First-principles data

## L21 Ni2VSn
BEEF-vdW results
spin moment of V: 1.36 μB

## BaV6O11 (space group P63/mmc, No. 194)
BLYP results
spin moment of V: 1.34 μB

## D022 VNi3
rev-vdW-DF2 results
spin moment of V: 0.00 μB
spin moment of Ni: 0.00 μB

## rock-salt VN (space group Fm-3m, No. 225)
B3LYP results
spin moment of V: 1.35 μB

## natalyite (NaVSi2O6)
rVV10 results
spin moment of V: 1.44 μB

## A15 V3Ga
r²SCAN+D4 results
spin moment of V: 1.16 μB

## layered LiVO2 (space group R-3m, No. 166)
SCAN results
spin moment of V: 1.42 μB

## Magnéli phase V4O7
revTPSS results
spin moment of V: 1.24 μB

## lacunar spinel AlV4S8 (space group F-43m, No. 216)
PBEsol results
spin moment of V: 0.12 μB

## GaV4S8 (space group F-43m, No. 216)
vdW-DF3-opt2 results
spin moment of V: 0.16 μB
experiment: GaV4S8 (R3m): ordered moment 0.3 μB (for V, the larger of two sites' moments, at 1.5 K, by neutron diffraction, on a powder)

## D022 VPt3 (space group I4/mmm)
RPBE results
spin moment of V: 1.01 μB
spin moment of Pt: 0.06 μB
experiment: VPt3 (phase not stated): ordered moment 1 μB (for V, 1.7 K, atomically ordered)

## lacunar spinel GaV4Se8 (space group F-43m)
PBE results
spin moment of V: 1.17 μB

## VCo3 (space group P63/mmc, No. 194)
HSE06 results
spin moment of V: 2.43 μB
spin moment of Co: 2.13 μB